First-principles data

Crystal	Symmetry	System	experiment	Functional	Remark	Result
CuHfTiBi3	Pmm2	+4.5% shear strain between [001] and [100]	-	DFT-PBEsol	-	electronic DOS in a window of about ±0.2 eV centered on the Fermi energy 0.690 states/eV per atom; strain energy Es 4.040 meV atom⁻¹; shear stress 1.295 GPa
orthorhombic AlGaB2N4	Pmm2	-	-	DFT (LDA)	-	calculated Eg 2.75 eV
monoclinic SbBN2	C2/m	-	-	DFT-HSE06	-	calculated Eg 0.62 eV
monoclinic FeNi	C2/m	-	FeNi (alloy, Fm-3m): saturation moment per atom = 1.64 μB (magnetic induction)	rSCAN	-	magnetic moment 1.75 Bohr magnetons per atom
triclinic Al3In3P3Sb2As	P1	-	-	PBE+D4	doubtful: it includes the strain energy of another functional's geometry	ΔE relative to the Pmm2 configuration -5.086 meV atom⁻¹
hexagonal NbN	P6_3mc	-	-	DFT (LDA)	-	electronic DOS in a window of about ±0.2 eV centered on the Fermi energy 0.297 states/eV per atom; mean Fermi speed 3.350 10⁵ m/s; ΔE relative to the B1 phase 314.4 meV atom⁻¹
In8P5As3	Pm	-	-	DFT-PBE	-	theoretical density 4.885 g/cm^3; average nearest-neighbour interatomic distance 2.597 angstrom; lattice parameter a 7.390 angstrom; b-axis lattice constant 4.265 angstrom; c 14.00 angstrom; conventional-cell β 90.01 deg
YAl5N6	P3m1	-	-	HSE06@PBE	-	calculated Eg 3.67 eV
trigonal Ge2SbAlTe5	P3m1	at 1 GPa	-	DFT (LDA)	-	V/N 26.1 Å3/atom
monoclinic Ta2ZrHfO8	Pm	-	-	DFT-r2SCAN	-	theoretical density 9.512 g/cm^3; average nearest-neighbour interatomic distance 2.068 angstrom; lattice parameter a 5.395 angstrom; b-axis lattice constant 3.300 angstrom; c 7.799 angstrom; conventional-cell β 107.2 deg
monoclinic Si4Ge3Sn	Pm	-	-	LAK	-	calculated Eg (direct) 0.691 eV
tetragonal Fe2Cr2C	P4/mmm	+1% uniaxial strain along [001]	-	DFT-PBE	doubtful	V/N 10.5 Å3/atom
monoclinic ScAuCl4	C2/m	at 1.5 GPa	-	PBE+D3(BJ)	-	lowest optical phonon frequency at Γ (imaginary shown as negative) -83.32 cm⁻¹
MoWTe4	-	nanosheet, -0.8% biaxial strain in its plane	-	DFT-PBE	-	valence band maximum below the vacuum level 4.71 eV
Sc5AlN6	C2/m	-	-	DFT-PBEsol	-	V/N 10.7 Å3/atom
trigonal ZrSiC2	P3m1	-	-	PET-OMat-S (machine-learned potential)	-	G_Hill 45.67 GPa; aggregate Young's modulus Y (VRH) 124.7 GPa; second-order elastic constant C11 259.2 GPa; second-order elastic constant C12 94.68 GPa; second-order elastic constant C13 85.72 GPa; second-order elastic constant C33 337.2 GPa
rutile FeF2	P42/mnm	-	FeF2 (amorphous): saturation moment per atom = 1.3 μB (film, approximate; saturated at high field, below 21 K, magnetization)	WC	not the ground state	magnetic moment 1.33 Bohr magnetons per atom
orthorhombic GeBi2SeTe3	Imm2	-	-	rVV10	doubtful: the gap is so narrow that the bands may be crossed or inverted	calculated Eg (direct) 0.117 eV
hexagonal Ru4GeSi	P-6m2	-	-	SevenNet-0 (machine-learned potential)	-	V/N 13.9 Å3/atom
trigonal Zn5Mg3O8	P3m1	P3m1 order with 25% unlike pairs	-	MACE-MPA-0+D3(BJ) (machine-learned potential)	-	V/N 12.0 Å3/atom
rhombohedral Ga7P4As3	R3m	-	-	GFN1-xTB (tight binding)	-	G_Hill 35.13 GPa; aggregate Young's modulus Y (VRH) 88.97 GPa; second-order elastic constant C11 116.2 GPa; second-order elastic constant C12 40.88 GPa; second-order elastic constant C13 33.41 GPa; second-order elastic constant C33 123.5 GPa
Na4V5O12	P-3	-	-	PBE+U	-	V/N 11.3 Å3/atom
monoclinic GeSiN2O	P2_1	+2% biaxial strain in the (100) plane	-	PBE0@PBE	-	calculated Eg 5.62 eV
WTaS4	-	nanosheet, on the lattice of TaWSe4	-	DFT-PBE	-	workfunction 5.93 eV